La2InGa11 (space group Cm) by DFT (PBEsol) -> volume 20.1 Å³ per atom
ordered LiZnAs<sub>0.5</sub>P<sub>0.5</sub> (space group P-4m2) by RPBE -> volume 17.4 Å³ per atom
ordered SnS<sub>1.5</sub>Se<sub>0.5</sub> (space group Cm) by PBE+D3(BJ) -> volume 23.3 Å³ per atom
GaAs by GFN1-xTB (tight binding) -> volume 24.1 Å³ per atom [measured: volume 22.59 Å³/atom (diffraction)]
InScN2 (space group Cm) by MACE-MPA-0 (machine-learned potential) -> volume 15.3 Å³ per atom
alpha-quartz-type GaAsO4 (space group P3121) by SevenNet-0+D3(BJ) (machine-learned potential) -> volume 13.8 Å³ per atom [measured: volume 13.61 Å³/atom (173 K, diffraction)]
NbN (space group I4<sub>1</sub>md) by DFT (PBE) -> volume 10.9 Å³ per atom [measured: NbN (Fm-3m): volume 10.52 Å³/atom (diffraction)]
Cs<sub>2</sub>PbSnCl<sub>6</sub> (space group P4/m) by PET-OMat-S (machine-learned potential) -> volume 36.1 Å³ per atom
PtSn<sub>4</sub> (space group Ccce) by PET-OMat-S (machine-learned potential) -> volume 24.8 Å³ per atom [measured: volume 23.39 Å³/atom (diffraction)]
BeAlGaO<sub>4</sub> (space group P2<sub>1</sub>/m) by r2SCAN meta-GGA -> volume 10.8 Å³ per atom
ordered Hf<sub>0.5</sub>Ti<sub>0.5</sub>O<sub>2</sub> (space group I-4m2) by DFT-LDA -> volume 12.3 Å³ per atom
tetradymite Bi<sub>2</sub>Te<sub>2</sub>S by PET-MAD-S 1.6+D3(BJ) (machine-learned potential) -> volume 31.3 Å³ per atom [measured: volume 32.29 Å³/atom (diffraction)]
Sc2PBr2Cl (space group Pmmm) by DFT-LDA -> volume 22.9 Å³ per atom
SnO<sub>2</sub> (space group P3<sub>1</sub>21) by MACE-MPA-0 (machine-learned potential) -> volume 19.4 Å³ per atom [measured: SnO2 (P42/mnm): volume 11.97 Å³/atom (diffraction)]
Na<sub>2</sub>SbNbO<sub>6</sub> (space group Fm-3m) by DFT-LDA -> volume 11.9 Å³ per atom
Sr<sub>2</sub>S<sub>3</sub> (space group I4<sub>1</sub>md) by DFT (PBEsol) -> volume 24.1 Å³ per atom